Computed values

r2SCAN run on monoclinic La2SiO5 (lanthanum oxyorthosilicate) (P2_1/c) (remark: without LO-TO splitting) finished: maximum zone-center phonon frequency (no LO-TO splitting) = 995 1/cm
r²SCANh run on orthorhombic LaScO3 (Pnma) (remark: without LO-TO splitting) finished: maximum zone-center phonon frequency (no LO-TO splitting) = 679 1/cm
HSE06 run on monoclinic In2SiO5 (C2/c) (remark: without LO-TO splitting) finished: maximum zone-center phonon frequency (no LO-TO splitting) = 1020 1/cm
r²SCANh run on cubic neodymium(III) oxide (remark: without LO-TO splitting) finished: maximum zone-center phonon frequency (no LO-TO splitting) = 555 1/cm; vs observed: highest zone-centre phonon = 539 cm⁻¹ (powder, Raman)
r2SCAN run on triclinic silver vanadium oxide AgV2O6 (P-1) (remark: without LO-TO splitting) finished: maximum zone-center phonon frequency (no LO-TO splitting) = 884 1/cm
r²SCAN+U run on triclinic CuV2O6 (copper metavanadate) (P-1) (remark: without LO-TO splitting) finished: maximum zone-center phonon frequency (no LO-TO splitting) = 972 1/cm
HSE06 run on cuprite (copper(I) oxide) (remark: without LO-TO splitting) finished: maximum zone-center phonon frequency (no LO-TO splitting) = 627 1/cm; vs observed: highest zone-centre phonon = 605 cm⁻¹ (cuprite, single crystal, infrared reflectance with Kramers-Kronig transformation)
r²SCAN+U run on monoclinic Fe2P3O10 (P2_1/m) (remark: without LO-TO splitting) finished: maximum zone-center phonon frequency (no LO-TO splitting) = 1187 1/cm
HSE06 run on rhombohedral thulium copper sulfide TmCu3S3 (R-3) (remark: without LO-TO splitting) finished: maximum zone-center phonon frequency (no LO-TO splitting) = 330 1/cm
HSEsol run on orthorhombic magnesium mercury selenide MgHgSe2 (Pmn2_1) (remark: without LO-TO splitting) finished: maximum zone-center phonon frequency (no LO-TO splitting) = 299 1/cm
r²SCANh run on monoclinic BaBiO2(NO3) (Cm) (remark: without LO-TO splitting) finished: maximum zone-center phonon frequency (no LO-TO splitting) = 1460 1/cm
r²SCANh run on tetragonal magnesium mercury zinc sulfide MgHgZn2S4 (I-4) (remark: without LO-TO splitting) finished: maximum zone-center phonon frequency (no LO-TO splitting) = 346 1/cm